Within MVS, β-magnesium molybdate (C2/m, monoclinic) is found to have a calculated largest energy gap near the Fermi level of 4.260 eV and a calculated occupied-unoccupied gap of 4.260 eV. When it is measured, the band gap is 4.97 eV (single crystal, optical absorption edge). MgHg3S4 (P-4m2) was studied in PET-MAD-S 1.6 (machine-learned potential), where its cell volume per atom equals 25.2 Å3/atom. hexagonal Mn-Al compound MnAl$_5$ (P$\bar{6}$2m, hexagonal) was studied in PET-OMat-S (machine-learned potential) (remark: without LO-TO splitting), where its highest phonon wavenumber at q = 0 (without LO–TO splitting) equals 414 cm^-1. Within r2SCAN, BaScSi (P4/nmm) is found to have a N(E) within ~0.4 eV of E$_F$ of 0.776 states/eV per atom. The (001) surface plane of orthorhombic lead telluride (PbTe$_2$) (Pnnm, orthorhombic) (d$_{slab}$ = 11.8 Å) was studied in HSE06 (remark: doubtful: it includes the strain energy of another functional's geometry), where its surface energy equals 0.21 J/m^2. rhombohedral Co-Ag-Al compound Co$_2$AgAl$_4$ (R3m, rhombohedral) was studied in EAM (force field) (remark: doubtful: it relaxed to a cell whose proportions differ from the given one's by over 8%), where its polycrystalline shear modulus in the Voigt-Reuss-Hill approximation equals 41.95 GPa, its VRH Young's modulus equals 110.7 GPa, its elastic tensor component C$_{11}$ equals 175.5 GPa, its elastic tensor component C$_{12}$ equals 81.27 GPa, its elastic tensor component C$_{13}$ equals 65.85 GPa and its elastic tensor component C$_{33}$ equals 150.0 GPa. Within LDA, tetragonal Sc-Rh-Sn compound ScRh$_2$Sn (P4/mmm, tetragonal) is found to have a N(E) within ~0.4 eV of E$_F$ of 0.580 states/eV per atom. Within r2SCAN+D3(BJ)+SOC, monoclinic AuCsSe$_2$S (C2/c, monoclinic) is found to have a calculated smallest valence-to-conduction band gap at the same k-point of 1.918 eV. Within PBEsol, a neutral Te-site vacancy (V_Te) in silver mercury tin telluride Ag2HgSnTe4 (I-42m) (32-atom supercell, referenced to the pure elements) is found to have a defect formation energy of 1.12 eV. Within r2SCAN+D3(BJ), monoclinic titanium trichloride (C2/c, monoclinic) (remark: doubtful: the cells may differ in a second way, such as a distortion that only some of them made, so their differences needn't come from the stated change) is found to have a calculated energy band gap of 0.21 eV. Within LDA, rhombohedral Ba-Pt compound BaPt$_3$ (10$\bar{1}$0) (R$\bar{3}$m, rhombohedral) (d$_{slab}$ = 3.9 Å) (remark: doubtful: it includes the strain energy of another functional's geometry) is found to have a surface energy of 1.60 J/m^2. Within r2SCAN, hexagonal barium aluminum nitride (Ba$_3$AlN$_3$) (P6$_3$/m, hexagonal) is found to have a unit cell dimension a of 8.135 Å and a unit cell dimension c of 5.647 Å. Within r2SCAN, Mn12W2CrFe (Imm2) (remark: doubtful) is found to have a N(E) within ~0.4 eV of E$_F$ of 0.819 states/eV per atom, a near-E$_F$ spin polarization of 18.33 % and a highest spin moment of any atom of 3.620 μ_B. Within PET-OMat-S (machine-learned potential), the (001) surface plane of monoclinic tungsten gallium aluminum germanide (W$_3$GaAl$_3$Ge$_2$) (C2, monoclinic) (d$_{slab}$ = 6.7 Å) is found to have a surface energy of 1.82 J/m^2. Within r2SCAN, the (110) surface of Sc3RhNi2 (P4/mmm) (6.6 Å film) is found to have an E$_{vac}$ − E$_F$ of 3.82 eV. A 2D sheet of rhombohedral Ca$_2$SCl$_2$ (R$\bar{3}$m, rhombohedral) (layer count 2) was studied in r2SCAN+D3(BJ), where its valence band maximum below the vacuum level equals 7.39 eV. Within r2SCAN+rVV10, a Ga substitutional on Sn (GaSn) (site 2 of 2) in trigonal calcium tin oxide (Ca$_9$Sn$_3$O$_2$) (P$\bar{3}$m1, trigonal) (site fraction 1/6) is found to have a substitutional energy of 1.58 eV. W7Co6 (R-3m) was studied in r2SCAN+rVV10 (remark: doubtful: it includes the strain energy of another functional's geometry), where its formation energy per atom equals 0.07 eV/atom. Within SOGGA, the (001) surface plane of monoclinic iridium platinum germanide (Ir$_2$PtGe$_4$) (C2/m, monoclinic) (d$_{slab}$ = 16.9 Å) (remark: doubtful: it includes the strain energy of another functional's geometry) is found to have a surface energy of 1.54 J/m^2. Within r2SCAN, the (110) surface plane of monoclinic palladium zinc antimonide (Pd$_8$Zn$_2$Sb) (C2/m, monoclinic) (d$_{slab}$ = 3.9 Å) (remark: doubtful) is found to have a N(E) within ~0.2 eV of E$_F$ of 0.477 states/eV per atom. orthorhombic Ir-Ni compound Ir$_2$Ni (001) (Pnma, orthorhombic) (d$_{slab}$ = 7.9 Å) was studied in HSE06 (remark: doubtful: it includes the strain energy of another functional's geometry), where its surface energy equals 2.63 J/m^2. Within PBEsol, tetragonal diplatinum silicide is found to have a N(E) within ~0.4 eV of E$_F$ of 0.269 states/eV per atom. A Ge substitutional on Al (GeAl) in tetragonal Hf-Rh-Zn-Al compound HfRh$_4$Zn$_2$Al (P4/mmm, tetragonal) (site fraction 1/4) was studied in r2SCAN+D3(BJ), where its N(E) within ~0.4 eV of E$_F$ equals 0.200 states/eV per atom. Within PBEsol+DMFT, L12 Pd$_3$V is found to have a largest long-lived d-shell local moment in the paramagnetic state of 1.728 μ_B and a largest unscreened (instantaneous) d-shell local moment of 2.442 μ_B. Within r2SCAN, Hf substituting for Ca in CaV2O5 (P21/m) (1 in 4) (remark: doubtful) is found to have a substitutional energy of 0.74 eV. Within MS0, a neutral Al vacancy (6-fold site) in Mg2InAl3O8 (C2/m) (28-atom cell) is found to have a net magnetic moment of the simulation cell (spin only) of 3.001 μ_B and a highest spin moment of any atom of 0.586 μ_B. Within r2SCAN, a Mn substitutional on Cu (MnCu) in cubic Mg-Cu-Bi compound MgCu$_4$Bi (F$\bar{4}$3m, cubic) (site fraction 1/16) is found to have a unit cell dimension a of 7.200 Å, a mean distance between the dopant and its 6 nearest neighbours of 2.595 Å and a relative change in mean atomic volume of 1.694 %. orthorhombic Cr-Ir compound CrIr (100) (Pmma, orthorhombic) (d$_{slab}$ = 6.3 Å) was studied in PBEsol, where its net magnetic moment μ equals 0.24 Bohr magnetons per atom. Within r2SCAN, a Ti substitutional on Sc (TiSc) (next to 6 S) in cubic Sc$_4$SeS$_3$ (Pm$\bar{3}$m, cubic) (site fraction 1/16) (remark: doubtful) is found to have a substitutional energy of 1.59 eV. SrAuP (P213) was studied in PBEsol, where its formation energy per atom equals -0.86 eV/atom. Within HSE06, orthorhombic copper metasilicate (Pmma, orthorhombic) (remark: not the ground state; doubtful) is found to have a calculated largest energy gap near the Fermi level of 3.809 eV. When CuSiO3 (dehydrated dioptase, R-3) is measured, the band gap is 3.52 eV (powder, 300 K, UV-VIS reflectance). Within mBEEF, an As substitutional on O (AsO) in B1 cadmium oxide (As doping level: 6.25%) is found to have a N(E) within ~0.4 eV of E$_F$ of 0.231 states/eV per atom.